Simulation summary

When α-MgH2 (+0.5% [110] uniaxial strain) is calculated with PET-OMAD-S (machine-learned potential), the cell volume per atom is 10.1 Å^3/atom. When unstrained MgH2 (P42/mnm) is measured, the volume is 10.27 Å³/atom (diffraction).